DFT results

At the HSE06 level, an isolated sheet of hexagonal AlB₂N₃ in P6₃/mcm (thickness 1 layer) shows a theoretical smallest direct gap of 4.887 eV.

According to HSE06+D3, triclinic ReTe₂ in P1̄ has a theoretical smallest direct gap of 1.310 eV and a directionally averaged hole effective mass (harmonic mean) of 0.527 m_e.

At the HSEsol level, the (100) surface of Ba2CdBi2 in Cmc21 (5.0 Å film) shows a theoretical smallest direct gap of 1.353 eV.

At the HSE06 level, the tetragonal Cs₂SnBr₄I₂(100) surface in I4/mmm (11.9 Å thick film) shows a theoretical smallest direct gap of 2.194 eV. In experiments on Cs2SnBr4I2 (alloy, Fm-3m), the optical gap is 1.63 eV (film, UV-vis-NIR absorption edge).

According to HISS, the tetragonal NaMg₂InSe₄(100) surface in I4̄2m (6.2 Å thick film) has a theoretical smallest direct gap of 2.613 eV.

At the HSE06+D3(BJ) level, an isolated sheet of monoclinic In₇GaSe₅S₃ in Pm (2L) shows a theoretical smallest direct gap of 2.001 eV and a directionally averaged hole effective mass (harmonic mean) of 3.644 m_e.

According to HSE06, the (100) surface of Ba2SeTe in Pmmn (11.9 Å film) has a theoretical smallest direct gap of 2.159 eV.

According to OFR2, the half-Heusler TiNiGe(110) surface (11.9 Å thick film) has a theoretical smallest direct gap of 0.260 eV.

According to HISS, AlAsO4 in P21 has a theoretical smallest direct gap of 7.436 eV.

At the r2SCAN+D3(BJ)-ATM level, the (11-20) surface of CdGa2HfO6 in P-3m1 (6.8 Å film) shows a theoretical smallest direct gap of 2.316 eV.

At the HSE06 level, the orthorhombic Cd₂OS(110) surface in Cmc2₁ (7.0 Å thick film) (remark: doubtful: the cells may differ in a second way, such as a distortion that only some of them made, so their differences needn't come from the stated change) shows a theoretical smallest direct gap of 2.320 eV.

According to HSE03, the (110) surface of Ga2Al3N5 in I4/mmm (8.2 Å film) has a theoretical smallest direct gap of 3.033 eV. Experimentally, Al0.6Ga0.4N (alloy, wurtzite, P63mc) has a band gap of 4.72 eV (film, 295 K, optical transmission).

According to BEEF-vdW, the tetragonal LaZnPO(100) surface in P4/nmm (6.0 Å thick film) has a theoretical smallest direct gap of 0.991 eV. When bulk LaZnPO (P4/nmm) is measured, the band gap is 1.5 eV (approximate).

At the HSE03 level, the (001) surface of cubic CaZrF6 in Fm-3m (12.8 Å film) shows a theoretical smallest direct gap of 8.575 eV.

At the HSE06 level, the tetragonal MgSO₄(110) surface in I4₁/amd (11.6 Å thick film) shows a theoretical smallest direct gap of 7.176 eV.

According to HSE06, hexagonal AgAuAl₂O₄ in P6̄m2 has a theoretical smallest direct gap of 2.766 eV.

At the HSE06 level, the (100) surface of SrCuSF in P4/nmm (5.8 Å film) shows a theoretical smallest direct gap of 2.235 eV. Experimentally, bulk SrCuSF (P4/nmm) has a band gap of 3.1 eV.

According to GW (G0W0 from r2SCAN), the hexagonal NaSe(112̄0) surface in P6₃/mmc (7.0 Å thick film) has a theoretical smallest direct gap of 3.083 eV.

According to LDA, the (10-10) surface of wurtzite BP in P63mc (16.5 Å film) has a theoretical smallest direct gap of 1.325 eV. Experiment gives BP (F-43m) a smallest direct gap of 4.25 eV (film, photo- and electroreflectance).

At the HSE06 level, monoclinic Ba₂In₂O₅ in C2/m shows a theoretical smallest direct gap of 3.342 eV. Experiment gives Ba2In2O5 (Ima2) an optical gap of 2.94 eV (at an unstated temperature, by diffuse reflectance spectroscopy, on a polycrystal).

According to HSE06, the monoclinic LaTl₅S₄(100) surface in C2/m (16.6 Å thick film) has a theoretical smallest direct gap of 1.800 eV.

According to HSE06, monoclinic PdAgO₂ in C2/m has a theoretical smallest direct gap of 2.168 eV.

According to N12-SX, the trigonal YCuSe₂(112̄0) surface in P3m1 (6.1 Å thick film) has a theoretical smallest direct gap of 2.207 eV.

According to LDA, the rhombohedral CdHg₃Te₄(112̄0) surface in R3m (11.5 Å thick film) has a theoretical smallest direct gap of 0.777 eV.

According to sX-LDA, a thin film exposing the (100) face of SrS₃ (thickness ≈ 13 Å, O substituted for the outermost S) (remark: doubtful: the cells may differ in a second way, such as a distortion that only some of them made, so their differences needn't come from the stated change) has a theoretical smallest direct gap of 2.511 eV.

According to LDA, the trigonal Pb₅CdS₆(101̄0) surface in P3̄m1 (7.1 Å thick film) has a theoretical smallest direct gap of 0.899 eV.

According to r2SCAN+D3(BJ)-ATM, the monoclinic K₂HgTe₂(010) surface in C2/m (3.5 Å thick film) has a theoretical smallest direct gap of 2.174 eV.

At the HSE06+D3(BJ) level, an isolated sheet of monoclinic Bi₅SbS₂Te₇ in Cm (2L) shows a theoretical smallest direct gap of 1.141 eV and a directionally averaged hole effective mass (harmonic mean) of 1.241 m_e.

At the rVV10 level, a sheet of RhPoBr in C2/m (2 layers) shows a theoretical smallest direct gap of 0.745 eV.

According to r2SCAN, the orthorhombic Mg₂ZnSSe₂(100) surface in Cmc2₁ (18.5 Å thick film) has a theoretical smallest direct gap of 3.209 eV.

According to HSE06, the orthorhombic MgAg₂TeSe₄(110) surface in Imma (5.6 Å thick film) has a theoretical smallest direct gap of 1.572 eV.

At the HSE06+D3 level, an isolated sheet of orthorhombic WMoS₃Se in Pmn2₁ (3L) shows a theoretical smallest direct gap of 1.534 eV.